| Crystal | Symmetry | System | Theory | Remark | Net magnetic moment [μB per atom] | experiment |
|---|---|---|---|---|---|---|
| VHfZrNbO8 | I-4, no. 82 | 4.5 GPa | DFT (PBEsol) | - | 0.17 | - |
| VRuSi | P31m | on the lattice of WRuSi | r²SCAN+rVV10 | - | 0.26 | - |
| CrSb2 | Pnn2, no. 34 | under uniaxial strain of -1.2% in the [010] direction | DFT (PBE) | - | 0.00 | unstrained CrSb2 (I4/mcm): saturation moment per atom = 0.4 μB (saturation moment) |
| CrPS4 | C2/m, no. 12 | antiferromagnetic order between adjacent (110) planes | hybrid DFT (HSE06) | - | 0.00 | - |
| Fe3Si | Fm-3m | - | DFT (PBEsol) | - | 1.19 | saturation moment per atom = 1.2 μB (saturation magnetization) |
| ErZn5 | P6/mmm, no. 191 | under uniaxial strain of -0.5% in the [0001] direction | DFT (PBE) | doubtful: the cells may be in different spin or electronic states, so their differences needn't come from the stated change | 0.41 | - |
| Fe2CoPd | Cmmm, no. 65 | - | TPSS | - | 1.85 | - |
| MnPtNi6 | Fm-3m, no. 225 | - | DFT (PBE) | - | 0.94 | - |
| Cs2Li3CrO4 | Ibam | - | PBE+U | - | 0.30 | - |
| CuCo2O3 | P3m1, no. 156 | 16 GPa | DFT (PBEsol) | doubtful | 0.86 | - |
| Bh CoPt | P-6m2, no. 187 | - | DFT (PBE) | - | 1.12 | CoPt (tetragonal, P4/mmm): saturation moment per atom = 1.18 μB (low temperature) |
| FeCo3 | Pmm2, no. 25 | (010) in-plane biaxial strain of -1% | DFT (PBE) | - | 1.85 | - |